(NH4)2Zn5(HPO3)6·4H2O (P-1): theory against experiment

Volume. Calculations give 10.32 Å³/atom with r2SCAN+rVV10. In the lab it is 10.79 Å³/atom (293 K, diffraction).